Simulation summary

compound & space group & case & method & remark & volume per atom [A^3/atom] & expt. \\
\hline
YTaO4 & P-4m2 & at 3 GPa & SevenNet-l3i5 (machine-learned potential) & - & 11.4 & YTaO4 (P2/c) at ambient pressure: volume = 12.22 Å³/atom (diffraction) \\
lithium chromium oxide LiCr3O8 & Pnnm & +2% strain applied along the [001] axis & PET-OMat-S (machine-learned potential) & not the ground state & 12.6 & - \\
tantalum niobium carbide TaNbC2 & P-6 & (0001) plane strained biaxially by -1.6% & CHGNet 0.3.0 (machine-learned potential) & - & 12.1 & - \\
GaGe2SbTe5 & P3m1 & - & LDA & - & 27.0 & - \\